Ga7As2Sb5 (R3m) by PBEsol => ΔEf -0.1 eV/atom
ordered Sc0.75In0.25N (Cmmm) by PBEsol (remark: without LO-TO splitting) => ω_max(Γ) 619 1/cm
LaPt5P (P4/mmm) by LDA => DOS near EF (about ±0.2 eV) 0.356 states/eV per atom
Co2FeAl (Fm-3m), under biaxial strain of -2% in the (001) plane by SevenNet-0 (machine-learned potential) => energy difference ΔE with respect to the unstrained lattice 4.179 meV per atom, mean biaxial stress (tension positive) -2.787 GPa
Zn2MoWS8 (P2) by optB88-vdW => volume 21 Å³/atom
Mg2BeTe3 (Cc) by PBEsol => electron effective mass m* 0.37 m0
Sr2Ir2GaGe (P4mm) by optB86b-vdW => DOS near EF (about ±0.2 eV) 0.530 states/eV per atom
ordered SnSe0.75Te0.25 (R-3m), under biaxial strain of +1.5% in the (0001) plane by PET-OMat-S (machine-learned potential) => volume 29 Å³/atom
CuSiO3 (Pmma), under biaxial strain of -1% in the (001) plane by rVV10 (remark: not the ground state) => volume 12 Å³/atom; vs observed: unstrained CuSiO3 (R-3): volume = 15.50 Å³/atom (diffraction)
NbAl7 (Fm-3m) by PET-OMat-S (machine-learned potential) (remark: without LO-TO splitting) => ω_max(Γ) 337 1/cm
Se (R-3) by rVV10 => volume 28 Å³/atom; vs observed: volume = 27.51 Å³/atom (diffraction)
Ag2Sb (Fm-3m) by PBEsol (remark: without LO-TO splitting) => ω_max(Γ) 143 1/cm